DFT results

Task: estimate the PBEsol result for Zr4Mo4Al3Ga (Amm2) (biaxially strained by +2.4% in the (001) plane).
Answer: cell volume per atom 18.3 Å³/atom

Task: estimate the vdW-DF2 result for VO (R-3m).
Answer: cell volume per atom 9.6 Å³/atom
Measurements on VO (Fm-3m) find a volume of 8.57 Å³/atom (diffraction).